Q: What does HSE06 hybrid DFT give for Nb$_{3}$Al in P4/mmm?
A: The atomic volume is 17 Å3/atom.

Task: estimate the DFT (PBEsol) result for TlO$_{3}$Cl in R3m.
Answer: atomic volume 17 Å3/atom

Task: estimate the HISS result for Nb in Fddd (under an applied pressure of 9 GPa).
Answer: atomic volume 17 Å3/atom
Measurements on Nb (Im-3m) at ambient pressure find a volume of 17.98 Å³/atom (diffraction).

Q: What does PET-OMat-S (machine-learned potential) give for BaCaCuIn in R3m?
A: The atomic volume is 35 Å3/atom.

Q: What does mBEEF give for RuW$_{2}$AlN$_{4}$ in P3m1?
A: The atomic volume is 11 Å3/atom.

Task: estimate the HSE06 hybrid DFT result for LuPdCuSn in F$\bar{4}$3m.
Answer: atomic volume 18 Å3/atom

Q: What does PET-OMat-S (machine-learned potential) give for PbMg$_{2}$CdZn$_{2}$Se$_{6}$ in Cm?
A: The atomic volume is 27 Å3/atom.

Task: estimate the vdW-DF3-opt1 result for ZrTe in P4/nmm (-2.4% biaxial strain in the (001) plane).
Answer: atomic volume 24 Å3/atom
When unstrained ZrTe (P-6m2) is measured, the volume is 23.68 Å³/atom (diffraction).

Task: estimate the r2SCAN meta-GGA result for tetragonal SrTiO3 in I4/mcm (+2% uniaxial strain along [100]).
Answer: atomic volume 12 Å3/atom
Experimentally, unstrained SrTiO3 (I4/mcm) has a volume of 11.84 Å³/atom (diffraction).

Q: What does PET-MAD-S 1.6+D3(BJ) (machine-learned potential) give for 1T-HfS$_{2}$ (under an applied pressure of 6 GPa)?
A: The atomic volume is 20 Å3/atom.

Q: What does WC give for MgZnS2 in R3m?
A: The atomic volume is 21 Å3/atom.

Task: estimate the r2SCAN meta-GGA result for zinc-blende InSb in F-43m.
Answer: atomic volume 35 Å3/atom
When it is measured, the volume is 33.85 Å³/atom (diffraction).

Task: estimate the HSE06 hybrid DFT result for Y$_{3}$PdAg$_{2}$ in P4/mmm.
Answer: atomic volume 23 Å3/atom

Q: What does PET-MAD-S 1.6 (machine-learned potential) give for In$_{2}$AlGaN$_{3}$As in Cm?
A: The atomic volume is 16 Å3/atom.

Task: estimate the DFT (PBEsol) result for MgPtAl5 in P4/mmm.
Answer: atomic volume 17 Å3/atom

Q: What does HSE06 hybrid DFT give for ErMnCo$_{4}$ in F$\bar{4}$3m?
A: The atomic volume is 14 Å3/atom.

Q: What does GFN1-xTB (tight binding) give for GaAl$_{4}$P$_{2}$As$_{3}$ in I$\bar{4}$m2?
A: The atomic volume is 22 Å3/atom.

Task: estimate the rVV10 result for ordered Ga$_{0.4}$Al$_{0.6}$As in I$\bar{4}$m2.
Answer: atomic volume 24 Å3/atom

Task: estimate the PET-MAD-S 1.6 (machine-learned potential) result for InGa3AlAs2Sb3 in Cm (at 3 GPa).
Answer: atomic volume 26 Å3/atom

Q: What does PET-OMat-S (machine-learned potential) give for TaV2Ru3Co3Pt3 in P-1?
A: The atomic volume is 14 Å3/atom.

Q: What does r2SCAN+D3(BJ) give for AgCN in R3m (remark: doubtful: it relaxed to a cell whose proportions differ from the given one's by over 8%)?
A: The atomic volume is 17 Å3/atom.

Task: estimate the HSE06 hybrid DFT result for WS3 in P6/mmm.
Answer: atomic volume 27 Å3/atom

Q: What does HSE06 hybrid DFT give for NbCuSe$_{2}$ in P6$_{3}$mc?
A: The atomic volume is 19 Å3/atom.

Q: What does r2SCAN+D3(BJ)-ATM give for Ba$_{2}$GaNbO$_{6}$ in Fm$\bar{3}$m (-3% equibiaxial strain in (111))?
A: The atomic volume is 12 Å3/atom.